{"formula": "Ba₃Ir₂O₉", "sg": "R-3m", "case": "neutral O vacancy (VO), O-rich regime", "xc": "DFT (r2SCAN)", "E_f [eV]": 2.24}
{"formula": "HfZr₃C₂(01-15) slab", "sg": "R-3m", "xc": "DFT (r2SCAN)", "γ_surf [J/m²]": 2.32}
{"formula": "Ba2CuO2Br", "sg": "R-3m", "xc": "DD-RSH-CAM with spin-orbit coupling", "calculated bandgap difference (lowest direct − fundamental, DD-RSH-CAM) [eV]": 0.06}
{"formula": "LaAg₄In₃(SeO₄)₈", "sg": "C2/m", "xc": "DFT (r2SCAN)", "calculated density [g/cc]": 4.73, "E_compound − E_competing phases [meV per atom]": 20, "cohesive energy of the solid [eV/atom]": 3.78}
{"formula": "Ca₂Ni₂₁B₆(100) slab", "sg": "Fm-3m", "xc": "RPBE", "E_ads(O) from RPBE [eV]": -0.86, "ΔE_CO* (RPBE) [eV]": -1.84, "O adsorption energy minus CO adsorption energy (RPBE) [eV]": 0.98}
{"formula": "galena (PbS)", "sg": "Fm-3m", "experimental value": "volume = 26.06 Å³/atom (250 K, diffraction)", "xc": "optB86b-vdW", "volume [A^3/atom]": 26.4}
{"formula": "Fe8Al3", "sg": "R-3m", "xc": "DFT (r2SCAN)", "formation energy from the elements [eV/atom]": -0.14}
{"formula": "Cu₁₃Ge₂(001) slab", "sg": "C2/m", "xc": "DFT (r2SCAN)", "γ_surf [J/m²]": 1.42}
{"formula": "Mg₂Pt(110) slab", "sg": "I4/mcm", "xc": "RPBE", "E_ads(N) from RPBE [eV]": 0.60}
{"formula": "AlVO3", "sg": "R3c", "xc": "r2SCAN+rVV10", "net magnetic moment μ [Bohr magnetons per atom]": 0.40}
{"formula": "Sr₂₃NiNb₄O₃₂", "sg": "P1", "xc": "DFT (r2SCAN)", "B0 [GPa]": 86}
{"formula": "SrPd₄Te₂(110) slab", "sg": "P4₂/mnm", "xc": "DFT (r2SCAN)", "γ_surf [J/m²]": 0.76}
{"formula": "HfSnS3", "sg": "Pnma", "xc": "evGW0 from r2SCAN", "evGW0 direct band gap [eV]": 2.16}
{"formula": "spinel CdRh₂O₄", "xc": "r2SCAN+U", "net magnetic moment μ [Bohr magnetons per atom]": 0.00}
{"formula": "alpha-PbO2-type magnesium fluoride(221) slab", "xc": "DFT (r2SCAN)", "γ_surf [J/m²]": 0.87}
{"formula": "HfNiGa(11-21) slab", "sg": "P-62m", "case": "non-spin-polarized", "xc": "DFT (r2SCAN)", "γ_surf [J/m²]": 1.97}
{"formula": "HgIn₄As₄Se", "sg": "R3m", "case": "N in an interstitial position (Nᵢ)", "xc": "the study of a defect (r2SCAN+rVV10, against HSE06's band edges)", "formation energy of the defect with the Fermi level at mid-gap, under growth conditions that favour it [eV]": 3.61, "energy to form the interstitial from its elemental reservoir at a mid-gap Fermi level [eV]": 2.58}
{"formula": "Gd3Pd5", "sg": "Cmcm", "xc": "DFT (r2SCAN)", "remark": "the magnetic order is undecided", "net magnetic moment μ [Bohr magnetons per atom]": 0.91}
{"formula": "Sc₄GeS₂", "sg": "R-3m", "xc": "DFT (r2SCAN)", "B0 [GPa]": 77}
{"formula": "SrAu₃Si₂", "sg": "Cmcm", "xc": "r2SCAN+rVV10", "B0 [GPa]": 104}
{"formula": "MnPt₈", "sg": "I4/mmm", "xc": "DFT (r2SCAN)", "modulus of elasticity in shear [GPa]": 84, "Young's modulus (Y) [GPa]": 226}
{"formula": "Zr2V2C3", "sg": "C2/m", "case": "interstitial He", "xc": "DFT (r2SCAN)", "binding energy (BE) of one additional He atom [eV]": -2.44, "relaxation volume of one He interstitial [Å3]": 4.3, "He-induced change in net cell magnetic moment (one atom added) [μ_B]": 0.00}
{"formula": "ZnInAsTe(11-20) slab", "sg": "R3m", "xc": "the study of adsorption in HSE06 (starting from r2SCAN+rVV10's structures)", "HSE06-calculated oxygen adsorption energy ΔE_O [eV]": 1.46, "HSE06-calculated sulfur adsorption energy ΔE_S [eV]": 0.31, "difference in adsorption energies (O minus S) at the HSE06 level [eV]": 1.16}
{"formula": "Sc₂PdCu(111) slab", "sg": "P4/mmm", "xc": "DFT (r2SCAN)", "γ_surf [J/m²]": 1.46}
{"formula": "Ag8Cd4ZrSi3S16", "sg": "I-4m2", "xc": "r2SCANh", "calculated energy gap including spin-orbit interaction [eV]": 2.00, "calculated density [g/cc]": 4.55, "E_compound − E_competing phases [meV per atom]": 39}
{"formula": "CoNb₈Mo₃O₃₂(001) slab", "sg": "P1", "xc": "DFT (r2SCAN)", "remark": "perhaps lowered by a distortion", "γ_surf [J/m²]": 0.76}
{"formula": "MgCdTe₂", "sg": "Pmn2₁", "xc": "DD-RSH-CAM", "calculated electronic band gap from the dielectric-dependent range-separated hybrid DD-RSH-CAM [eV]": 2.89}
{"formula": "Sr₃Pd₄Sb₄(107) slab", "sg": "Immm", "xc": "DFT (r2SCAN)", "γ_surf [J/m²]": 0.65}
{"formula": "SnTaO3", "sg": "C2", "xc": "hybrid DFT (HSE06)", "calculated band-gap energy [eV]": 0.06}
{"formula": "AgIrS2", "sg": "R-3m", "xc": "r2SCAN+rVV10", "formation energy from the elements [eV/atom]": -0.37}
{"formula": "Cd₁₁Zn₄HfTe₁₆", "sg": "I-42m", "xc": "r2SCAN+rVV10", "remark": "the magnetic order is undecided", "net magnetic moment μ [Bohr magnetons per atom]": 0.06}
{"formula": "Ti₂AlSb₃", "sg": "P-4m2", "xc": "DFT (r2SCAN)", "calculated density [g/cc]": 6.62, "E_compound − E_competing phases [meV per atom]": 57, "cohesive energy of the solid [eV/atom]": 3.83, "DOS at the Fermi level [per eV per atom]": 0.43}